Computed values

barium zinc bismuth bromide (BaZnBiBr) in R-3m by DFT (PBEsol) → formation energy -1.06 eV per atom
SO3 in P21/c, +3% biaxial strain in the (010) plane by r2SCAN+D3(BJ) → volume 13.7 Å³ per atom; vs lab value: unstrained SO3 (P21/c): volume 13.78 Å³/atom (diffraction)
aluminum chloride (AlCl3) in R-3, external pressure of 6 GPa by CHGNet 0.3.0+D3(BJ) (machine-learned potential) (remark: without LO-TO splitting) → highest zone-center phonon 427 cm⁻¹
fluorite-type NiSi2 by DFT (PBEsol) → density of states within about 0.2 eV of the Fermi level 0.298 states/eV per atom, mean Fermi velocity 6.564 10⁵ m/s
CrTiCoSi in F-43m by DFT (r2SCAN) (remark: doubtful: the run may have ended in a false, metastable or unconverged electronic or spin state) → density of states within about 0.2 eV of the Fermi level 0.405 states/eV per atom, mean Fermi velocity 2.103 10⁵ m/s, spin polarisation near the Fermi level -3.97 %, shear modulus (Hill average) 53.04 GPa, Young's modulus (Hill average) 143.6 GPa, elastic constant C11 191.1 GPa
ZrHfCa2Sb2P2 in P2/m by DFT (PBEsol) → bulk modulus 70 GPa
TiHfN2S in I4mm, -1% biaxial strain parallel to (001) by DFT (r2SCAN) → energy relative to the unstrained cell 2.595 meV/atom, mean in-plane stress, positive in tension -2.273 GPa
intermetallic Au2Al in I4/mcm by WC (remark: doubtful: it includes the strain energy of another functional's geometry) → formation energy -0.22 eV per atom; vs lab value: Au2Al (γ): formation enthalpy -104.7 kJ/mol
lithium indium gallium selenide (Li2InGaSe4) in I-4, ε_[001] = +3%, uniaxial by r2SCAN+D3(BJ) → volume 24.4 Å³ per atom
calcium magnesium sulfide (CaMg2S3) in Immm by DFT (r2SCAN) (remark: without LO-TO splitting) → highest zone-center phonon 334 cm⁻¹
Al2Ga3N4Sb in R3m by OFR2 (remark: doubtful) → density of states within about 0.2 eV of the Fermi level 0.135 states/eV per atom
NbMn4In in F-43m by LDA+SOC → magnetic moment 1.09 μB per atom